First-principles data

With MACE-MPA-0 (machine-learned potential), we obtain for Na2SnTeO6 (R3) (+2% uniaxial strain along [0001]) a mean atomic volume of 13.9 Å³/atom. Measurements on unstrained Na2SnTeO6 (P21/c) find a volume of 11.35 Å³/atom (diffraction).
With r2SCAN meta-GGA, we obtain for Cl2F4ScTl (#12) a mean atomic volume of 18.0 Å³/atom.